With DFT (r2SCAN), we obtain for CaMgGe (Pnma, No. 62) a volume per atom of 23.0 Å^3/atom.

With DFT (r2SCAN), we obtain for HgTe (P3_221, No. 154) a volume per atom of 32.8 Å^3/atom. In experiments on HgTe (F-43m), the volume is 33.70 Å³/atom (diffraction).

Calculations on TaNb4B6 (Cmmm, No. 65) with DFT (r2SCAN) yield a volume per atom of 10.8 Å^3/atom.

Calculations on Tl2ZnSnTe4 (I-42m, No. 121) with hybrid DFT (HSE06) yield a volume per atom of 32.8 Å^3/atom.

Calculations on Li7Ti7Nb5O30 (P3) with r2SCAN+rVV10 yield a volume per atom of 10.7 Å^3/atom.

With DFT (r2SCAN), we obtain for LaAuO3 (C2/m) a volume per atom of 15.3 Å^3/atom. Experiment gives LaAuO3 (Pbcm) a volume of 15.02 Å³/atom (diffraction).

Calculations on Fe2P5O16 (P2/c, No. 13) with DFT (r2SCAN) yield a volume per atom of 13.5 Å^3/atom.

Calculations on LiV64Si31C32 (P-6m2, No. 187) with DFT (r2SCAN) yield a volume per atom of 11.2 Å^3/atom.

With DFT (r2SCAN), we obtain for Hf6CN (P-31c, No. 163) a volume per atom of 17.7 Å^3/atom.

Calculations on Hf2O(PO4)2 (Cmce, No. 64) with DFT (r2SCAN) yield a volume per atom of 13.1 Å^3/atom.

With DFT (r2SCAN), we obtain for Fe3N (C222_1, No. 20) a volume per atom of 10.5 Å^3/atom. In the lab, Fe3N (P6322) shows a volume of 10.58 Å³/atom (diffraction).

Calculations on MgPd6Pb (P4/mmm) with DFT (r2SCAN) yield a volume per atom of 16.1 Å^3/atom.

With DFT (r2SCAN), we obtain for Sr7PbMn4Sb4O24 (I-4, No. 82) a volume per atom of 12.5 Å^3/atom.

Calculations on CdGaON (Pna2_1, No. 33) with r2SCAN+rVV10 yield a volume per atom of 13.4 Å^3/atom.

With DFT (r2SCAN), we obtain for Al2C (P6_3/mmc, No. 194) a volume per atom of 13.1 Å^3/atom.

With DFT (r2SCAN), we obtain for Ti2S (Pnnm, No. 58) a volume per atom of 14.6 Å^3/atom. As measured, Ti2S (Pnnm) has a volume of 14.72 Å³/atom (diffraction).

With r2SCAN+rVV10, we obtain for La3Pd2Cu3 (Cmcm) a volume per atom of 22.2 Å^3/atom.

With DFT (r2SCAN), we obtain for CaCo2B2 (I4/mmm, No. 139) a volume per atom of 12.4 Å^3/atom.

With r2SCANh, we obtain for Sr23MgSn4O32 (Cmmm, No. 65) a volume per atom of 17.0 Å^3/atom.

With hybrid DFT (HSE06), we obtain for In2SnO5 (Cmc2_1, No. 36) a volume per atom of 14.0 Å^3/atom.

With DFT (r2SCAN), we obtain for BaNb5O8 (P4/m, No. 83) a volume per atom of 12.9 Å^3/atom.

With r2SCANh, we obtain for Ba12Sr4HfTi15O48 (R3m, No. 160) a volume per atom of 12.7 Å^3/atom.

Calculations on SrCuScSe3 (Cmcm) with DFT (r2SCAN) yield a volume per atom of 22.7 Å^3/atom.

Calculations on La2MoO6 (I4_1/acd, No. 142) with r2SCAN+rVV10 yield a volume per atom of 14.8 Å^3/atom. As measured, La2MoO6 (I-42m) has a volume of 14.85 Å³/atom (diffraction).

Calculations on Ta3Mo4 (I4/mmm) with DFT (r2SCAN) yield a volume per atom of 16.5 Å^3/atom.

With DFT (r2SCAN), we obtain for MnNi5P (P4/mmm, No. 123) a volume per atom of 11.4 Å^3/atom.

With r2SCAN+rVV10, we obtain for Ba2GaSe4 (P2_1/c, No. 14) a volume per atom of 30.4 Å^3/atom.

With r2SCAN+rVV10, we obtain for ThSnTe (P4/nmm, No. 129) a volume per atom of 29.5 Å^3/atom.

Calculations on Tb4Ru3Cu (P4/mmm, No. 123) with DFT (r2SCAN) yield a volume per atom of 19.7 Å^3/atom.

With DFT (r2SCAN), we obtain for Ni20B8Cl (P-1, No. 2) (NSP calculation) a volume per atom of 9.7 Å^3/atom.

With DFT (r2SCAN), we obtain for Ca8Y (I4/mmm) a volume per atom of 41.8 Å^3/atom.

With r2SCAN+rVV10, we obtain for YInTe3 (Ama2, No. 40) a volume per atom of 37.7 Å^3/atom.